DFT results

## Li2Dy3O(BO3)3 [P1]
hybrid DFT (HSE06) results
remark: 4f levels left out
theoretical band gap: 5.67 eV

## magnesium dithiocyanate [Pm]
DFT (r2SCAN) results
theoretical band gap: 2.38 eV

## BaSbClF6 [R3m]
hybrid DFT (HSE06) results
theoretical band gap: 4.26 eV

## Cs2Al[B(OH)4](OH)4 [P-4]
hybrid DFT (HSE06) results
theoretical band gap: 6.48 eV

## brannerite-type zinc metavanadate
DD-r²SCANH with spin-orbit coupling results
theoretical band gap: 4.00 eV
measured: band gap = 2.09 eV (powder, diffuse reflectance)

## CuN3 [I41/amd]
DFT (r2SCAN) results
theoretical band gap: 1.37 eV
measured: CuN3 (I41/a): band gap = 4.17 eV

## Pb2PoSe [R-3m]
hybrid DFT (HSE06) results
theoretical band gap: 0.64 eV

## dirubidium peroxide [P-62m]
hybrid DFT (HSE06) results
theoretical band gap: 3.80 eV

## RbLi3TiSe4 [P-43m]
hybrid DFT (HSE06) results
theoretical band gap: 3.36 eV

## Cs4MoO5 [C2]
DD-r²SCANH with spin-orbit coupling results
theoretical band gap: 5.91 eV

## zirconium nitride iodide [P2_1/c]
r²SCAN+rVV10 results
theoretical band gap: 1.94 eV

## BiScS3 [Pnma]
hybrid DFT (HSE06) results
theoretical band gap: 2.40 eV

## KCaTaS4 [Pnma]
hybrid DFT (HSE06) results
theoretical band gap: 3.54 eV

## InTaSe2 [R-3m]
DFT (PBE) results
theoretical band gap: 0.00 eV

## Rb3WO3F3 [R3]
hybrid DFT (HSE06) results
theoretical band gap: 6.16 eV

## ordered Na0.5Li0.5Br [Pmn2_1]
DFT (r2SCAN) results
theoretical band gap: 4.73 eV